Calculated properties

Within GGA-PBEsol, LiMg₁₄Ti (Amm2) is found to have a cell volume per atom of 21.7 Å³/atom.
ordered SrZr₀.₅Hf₀.₅O₃ (P4mm) was studied in GGA-PBEsol, where its cell volume per atom equals 14.0 Å³/atom.
wurtzite AlSb was studied in r2SCAN+D3(BJ), where its cell volume per atom equals 29.0 Å³/atom. Measurements on AlSb (F-43m) find a volume of 28.86 Å³/atom (diffraction).
Within MACE-MPA-0 (machine-learned potential), GeO₈Zr₃ (P-43m) is found to have a cell volume per atom of 11.2 Å³/atom. In the lab, GeO8Zr3 (I-42m) shows a volume of 10.91 Å³/atom (diffraction).